DFT results

rVV10 predicts that CuFS [No. 12] (remark: without LO-TO splitting) has a top zone-centre optical mode of 501 cm-1.
r2SCAN predicts that As₂HfNi₂ [No. 139] has an average DOS within approximately ±0.2 eV of the Fermi level of 0.503 states/eV per atom.
SCAN predicts that wolframite NiO₄W (remark: doubtful) has a directionally averaged hole effective mass (harmonic mean) of 1.827 mₑ.
PBEsol gives Ba2YNbO6 [Fm-3m] (+1.6% biaxial strain in the (001) plane) a volume of 15 Å³/atom. Measurements on unstrained Ba2YNbO6 (Fm-3m) find a volume of 14.99 Å³/atom (diffraction).
HSE06 gives Al₄N₃P [No. 160] (remark: doubtful: it includes the strain energy of another functional's geometry) a formation enthalpy of -1.1 eV per atom.
HSE06 gives Ba₂Lu₂O₅ [No. 46] a calculated VBM–CBM gap of 3.8 eV.
r2SCAN predicts that CuNb₅ [No. 123] has a lattice parameter along the a axis of 3.330 Å, a lattice constant c of 9.176 Å, a ρ_calc of 8.618 g cm⁻³ and an average nearest-neighbor distance of 2.789 Å.
SevenNet-l3i5 (machine-learned potential) gives CrNb₃ [No. 71] (remark: doubtful: it relaxed to a cell whose proportions differ from the given one's by over 8%) a lowest Γ-point phonon frequency excluding acoustic modes (imaginary reported as negative) of 101.3 cm-1.